Calculated properties

Task: estimate the DFT-HSE06 result for CeSiO4 in I41/amd.
Answer: Heyd–Scuseria–Ernzerhof (HSE06) bulk modulus B 177 GPa, shear modulus (HSE06) 66 GPa and HSE06 Young's modulus 175 GPa
As measured, it has a bulk modulus of 171 GPa (zircon, powder, 300 K, high-pressure synchrotron XRD).

Task: estimate the DFT-HSE06 result for MgCdZn2Te4 in I-42m.
Answer: Heyd–Scuseria–Ernzerhof (HSE06) bulk modulus B 42 GPa, shear modulus (HSE06) 18 GPa and HSE06 Young's modulus 47.6 GPa

Q: What does DFT-HSE06 give for Dy3Ni2Ge3 in Cmcm?
A: The Heyd–Scuseria–Ernzerhof (HSE06) bulk modulus B is 103 GPa, the shear modulus (HSE06) is 70 GPa and the HSE06 Young's modulus is 171 GPa.

Task: estimate the DFT-HSE06 result for Ni2HfSb in P63/mmc.
Answer: Heyd–Scuseria–Ernzerhof (HSE06) bulk modulus B 165.4 GPa, shear modulus (HSE06) 73 GPa and HSE06 Young's modulus 190 GPa

Task: estimate the DFT-HSE06 result for BaAlSi5O2N7 in P1.
Answer: Heyd–Scuseria–Ernzerhof (HSE06) bulk modulus B 163.2 GPa, shear modulus (HSE06) 92 GPa and HSE06 Young's modulus 231 GPa

Task: estimate the DFT-HSE06 result for LaMoO4 in C2/c.
Answer: Heyd–Scuseria–Ernzerhof (HSE06) bulk modulus B 124.8 GPa, shear modulus (HSE06) 53 GPa and HSE06 Young's modulus 139 GPa

Task: estimate the DFT-HSE06 result for Rb2CrF5 in Pnma.
Answer: Heyd–Scuseria–Ernzerhof (HSE06) bulk modulus B 33 GPa, shear modulus (HSE06) 19 GPa and HSE06 Young's modulus 48 GPa

Task: estimate the DFT-HSE06 result for epsilon-Ag3Sn.
Answer: Heyd–Scuseria–Ernzerhof (HSE06) bulk modulus B 81 GPa, shear modulus (HSE06) 27 GPa and HSE06 Young's modulus 73 GPa
Measurements on it find a Young's modulus of 78.9 GPa (nanoindentation).

Q: What does DFT-HSE06 give for antiperovskite Sr3SbN in Pm-3m?
A: The Heyd–Scuseria–Ernzerhof (HSE06) bulk modulus B is 50 GPa, the shear modulus (HSE06) is 41 GPa and the HSE06 Young's modulus is 97 GPa.

Q: What does DFT-HSE06 give for CuAsTe in Pnma?
A: The Heyd–Scuseria–Ernzerhof (HSE06) bulk modulus B is 56 GPa, the shear modulus (HSE06) is 22 GPa and the HSE06 Young's modulus is 58.2 GPa.

Q: What does DFT-HSE06 give for ecandrewsite (ZnTiO3)?
A: The Heyd–Scuseria–Ernzerhof (HSE06) bulk modulus B is 192 GPa, the shear modulus (HSE06) is 60 GPa and the HSE06 Young's modulus is 163 GPa.

Q: What does DFT-HSE06 give for D022 TaAl3?
A: The Heyd–Scuseria–Ernzerhof (HSE06) bulk modulus B is 142 GPa, the shear modulus (HSE06) is 116 GPa and the HSE06 Young's modulus is 273 GPa.

Q: What does DFT-HSE06 give for chalcopyrite CuAlS2 in I-42d?
A: The Heyd–Scuseria–Ernzerhof (HSE06) bulk modulus B is 81 GPa, the shear modulus (HSE06) is 36 GPa and the HSE06 Young's modulus is 94 GPa.
As measured, CuAlS2 (I-42d) has a bulk modulus of 99 GPa (300 K, X-ray diffraction under pressure).

Task: estimate the DFT-HSE06 result for CuNbF6 in R-3 (remark: relaxed again to an a axis 15% longer than its try's).
Answer: Heyd–Scuseria–Ernzerhof (HSE06) bulk modulus B 5 GPa, shear modulus (HSE06) 4 GPa and HSE06 Young's modulus 10 GPa

Task: estimate the DFT-HSE06 result for Ag2CdGeTe4 in I-4.
Answer: Heyd–Scuseria–Ernzerhof (HSE06) bulk modulus B 40.3 GPa, shear modulus (HSE06) 15 GPa and HSE06 Young's modulus 40 GPa

Q: What does DFT-HSE06 give for SrAlSi5O2N7 in P1?
A: The Heyd–Scuseria–Ernzerhof (HSE06) bulk modulus B is 151.8 GPa, the shear modulus (HSE06) is 74 GPa and the HSE06 Young's modulus is 191 GPa.